Computed values

* SbSiTe3 (R-3), temperature: 300, carriers: holes, doping: 19: AMSET in r²SCAN with spin-orbit coupling AMSET-calculated hole mobility μh at 300 K 35 cm² V⁻¹ s⁻¹, thermoelectric power from AMSET for 10¹⁹ holes/cm³ at 300 K 320 uV/K [lab value: hole mobility 60 cm²/(V s) (polycrystal, 5.6e+19 carriers per cm³, 295 K, Hall mobility)]
* alpha-SSn (Pnma), temperature: 300, carriers: holes, doping: 19: AMSET in r²SCAN with spin-orbit coupling AMSET-calculated hole mobility μh at 300 K 110 cm² V⁻¹ s⁻¹, thermoelectric power from AMSET for 10¹⁹ holes/cm³ at 300 K 235 uV/K [lab value: hole mobility 90 cm²/(V s) (295 K)]